- NbTiS<sub>4</sub>, 2D sheet, constrained to the NbWS<sub>4</sub> lattice: PBE (remark: without LO-TO splitting) ω<sub>max</sub>(Γ) 393 1/cm
- PtIr<sub>7</sub>Ge<sub>7</sub>Si (space group Cm, No. 8): PBEsol volume per atom 15.3 A^3/atom
- ordered GeS0.25Se0.25Te0.5 (space group #6): HSE06@PBE calculated E<sub>g</sub> (direct) 0.892 eV
- VCo<sub>2</sub>Pb (space group Fm-3m, No. 225): LDA (remark: doubtful: it includes the strain energy of another functional's geometry) formation energy 0.30 eV atom⁻¹
- rutile (titania), under biaxial strain of -0.75% in the (001) plane: PBE a-axis lattice constant 4.612 Å, unit cell dimension c 2.982 Å, mass per unit volume 4.182 g/cm³, mean NN distance 1.961 Å, shortest center-to-vertex distance in the O coordination polyhedron 1.961 Å, first-shell O bond distance (max.) 1.987 Å [expt.: unstrained TiO2 (P42/mnm): a = 4.59, c = 2.96 Å (powder, X-ray diffraction); unstrained TiO2 (rutile, P42/mnm): density = 4.1 g/cm³ (powder)]
- Hf<sub>3</sub>Ti<sub>2</sub>Ga<sub>3</sub> (space group P6<sub>3</sub>/mcm, No. 193), under biaxial strain of +1.6% in the (0001) plane: PBEsol volume per atom 18.0 A^3/atom
- BaPd2Sb2 (space group P4/mmm), +2% biaxial strain in the (001) plane, other dimensions held: CHGNet 0.3.0 (machine-learned potential) (remark: without LO-TO splitting) ω<sub>max</sub>(Γ) 170 1/cm
- WVN<sub>2</sub> (space group P6<sub>3</sub>/mmc, No. 194): PET-OMat-S (machine-learned potential) (remark: without LO-TO splitting) ω<sub>max</sub>(Γ) 666 1/cm
- ZrTiSn<sub>2</sub>Se<sub>8</sub>, 2D sheet, constrained to the ZrTiSn<sub>2</sub>S<sub>8</sub> lattice: PBEsol calculated band gap E<sub>g</sub> 0.19 eV
- Ga<sub>2</sub>S<sub>2</sub>Te (space group I4<sub>1</sub>md, No. 109): SCAN calculated band gap E<sub>g</sub> 2.36 eV
- Sn<sub>3</sub>PO<sub>4</sub>F<sub>3</sub> (space group R3, No. 146), +0.8% strain applied along the [1-100] axis: PBE (remark: doubtful) hole effective mass (harmonic mean over directions) 4.045 m_0
- TlCrRhO4 (space group C2/c): PBE+U volume per atom 14.6 A^3/atom